Simulation summary

HfMoSn (space group I4mm) by PET-OMat-S (machine-learned potential) (remark: without LO-TO splitting) => top optical phonon 194 cm⁻¹
VPd₃Se₄ (space group P4̄3m) by PET-OMat-S (machine-learned potential) => bulk modulus 32 GPa
Hf2ZrSnSe8 (space group P3m1), +2.4% shear strain between [11-20] and [0001] by PET-OMat-S+D3(BJ) (machine-learned potential) => lowest optical phonon at the zone centre (negative if imaginary) 16.08 cm⁻¹
Au₆As₂O₆SeS (space group R3) by AM05 => hole mass (harmonic mean over directions) 1.134 m_e
Rh2PtGa (space group P4/mmm) by N12 => volume 14.1 Å³ per atom
Zr₂MoCu (space group Fm3̄m) by PBEsol+SOC => density of states within about 0.2 eV of the Fermi level 0.744 states/eV per atom, mean Fermi velocity 4.044 10⁵ m/s
LaCu (space group Cmcm) by BEEF-vdW (remark: without LO-TO splitting) => top optical phonon 135 cm⁻¹
In₄NPSbAs (space group I4̄) by r²SCAN => density 5.768 g/cm³, mean distance to the nearest neighbour 2.381 Å, lattice constant a 5.923 Å, lattice constant c 11.50 Å, mean distance from As to its 4 nearest neighbours 2.646 Å, mean distance from Sb to its 4 nearest neighbours 2.811 Å
LaH₂I (space group R3̄m) by r²SCAN+D3(BJ) => hole mass (harmonic mean over directions) 1.483 m_e
Ba₂WO₅ (space group Pnma) by DSH => calculated smallest direct gap 5.548 eV [measured: band gap 3.9 eV (powder, UV-vis diffuse reflectance)]
tellurium trioxide (space group R3̄c), pressurized to 6 GPa by LDA => calculated smallest direct gap 1.934 eV
silicon diselenide (space group C222) by rev-vdW-DF2 => lattice constant a 5.054 Å, lattice constant b 5.068 Å, lattice constant c 5.858 Å, density 4.117 g/cm³, mean distance to the nearest neighbour 2.323 Å [measured: SiSe2 (phase not stated): density 3.665 g/cm³]
HfZnBi (space group I4/mmm), in the unit cell of TiZnBi by r²SCAN (remark: without LO-TO splitting) => top optical phonon 196 cm⁻¹
manganese aluminum boride MAB phase, (001) plane strained biaxially by +3% by LDA => net moment 0.18 μB per atom
Mg₂NiCu₃ (space group R3̄m) by HSE06 => elastic constant C33 170.6 GPa, elastic constant C44 42.66 GPa, Poisson's ratio (Hill average) 0.297, longitudinal speed of sound in a polycrystal 5.188 km/s, transverse speed of sound in a polycrystal 2.786 km/s, elastic Debye temperature 382.9 K
SrAu₂SiS₃Se (space group P1) by HSE06 (remark: without LO-TO splitting) => top optical phonon 515 cm⁻¹